crystal  symmetry  system  functional  theoretical direct band gap [eV]  lab value
ordered Sn0.5Si0.5O2  No. 14  -  mBJ  3.569  -
ordered Sn0.25Si0.75O2  No. 12  -  hybrid DFT (HSE06)  5.425  -
titanium dioxide  No. 154  same cell size and shape as SnO2  r2SCAN0  6.428  unstrained TiO2 (anatase, I41/amd): smallest direct gap = 3.5 eV
bismuth scandate  No. 160  -  SCAN  3.587  -
wurtzite cadmium selenide  No. 186  -  HSE06@PBE  1.445  band gap = 1.73 eV (bulk)
La4Zr3O12  R-3  -  TPSS  4.109  -
ordered MoS0.75Se1.25  No. 156  -  DFT-LDA  1.184  -
YInAlN3  No. 107  under 5 GPa  PBE0@PBE  2.901  -
ordered Mg0.5Zn0.5O  No. 156  +3.6% isotropic strain within the (0001) plane  HSE06@PBE  3.293  Mg0.5Zn0.5O (alloy, P63mc): band gap = 4.5 eV (film)
NaLiO  F-43m  -  HSE06@PBE  4.473  -
LaNbO4  P2/c  -  HSE06@PBE  5.691  LaNbO4 (C2/c): optical gap = 4.35 eV (from a fit that allows for excitons, at an unstated temperature, by diffuse reflectance, on a powder)
macedonite (PTO)  -  -1% isotropic strain within the (001) plane  GW (G0W0@LDA)  4.118  -
2H delafossite copper indium oxide  -  -  HSEsol  2.735  -
GeSi2N4  No. 6  uniaxial strain ε = -1% along [001]  DFT (PBE)  3.683  -
InScAl2Se6  No. 8  -  DFT (PBEsol)  1.067  -
cubic perovskite lead metastannate  No. 221  -  optB88-vdW  1.432  PbSnO3 (Fd-3m): band gap = 2.8 eV (powder, UV-vis diffuse reflectance)
SnZnTe2  -  2D sheet  DFT (PBEsol)  0.383  -
SnSSe  No. 10  uniaxial strain ε = +1% along [001]  B3LYP  2.124  -
antimony sulfide  -  2D sheet, isotropic in-plane strain of +0.8%  HSE06@PBE  2.131  -
BiSbS3  -  2D sheet  PBE0@PBE  2.332  -
anatase-type tin dioxide  No. 141  -  WC  1.533  SnO2 (rutile, P42/mnm): band gap = 3.54 eV (298 K, direct)
w-BN  P63mc  -1% uniaxial strain along [1-100]  HSE06@PBE  10.14  BN (hexagonal (h-BN), P63/mmc): smallest direct gap = 6.4 eV (film, 300 K, photocurrent spectroscopy)
PbZnO2  No. 129  +3% isotropic strain within the (001) plane  PBE0  2.545  -
HfZr2TiO8  No. 121  uniaxial ε_[100] = +3%, ε⊥ = 0  DFT (PBEsol)  3.438  -